HSEsol gives calcite-type LuBO3 a computed band gap of 6.89 eV.

HSE06 hybrid DFT predicts that LaScO3 (space group R-3c) (on the lattice of LaLuO3) has a computed band gap of 5.47 eV. In experiments on unstrained LaScO3 (Pnma), the band gap is 6.0 eV (onset of optical conductivity).

SCAN predicts that half-Heusler TiCoSb has a computed band gap of 1.16 eV.

DFT (PBE) gives ordered CuTa0.5Nb0.5O3 (space group R3) (at 6 GPa) a computed band gap of 0.52 eV.

HSE06@PBE predicts that AlBNP (space group P-6m2) has a computed band gap of 1.31 eV.

PBE0@PBE gives GaB5N4P2 (space group Amm2) (at 1 GPa) a computed band gap of 1.64 eV.

r2SCAN meta-GGA predicts that marcasite-type OsP2 (+2% uniaxial strain along [100], other dimensions held) has a computed band gap of 0.89 eV. As measured, unstrained OsP2 (C18, Pnnm) has a band gap of 1.2 eV.

GW (G0W0 from PBE) predicts that ordered ZnS0.5Te0.5 (space group P-4m2) (-2.25% biaxial strain in the (110) plane) has a computed band gap of 1.58 eV. Measurements on unstrained ZnS0.5Te0.5 (alloy) find a band gap of 2.36 eV.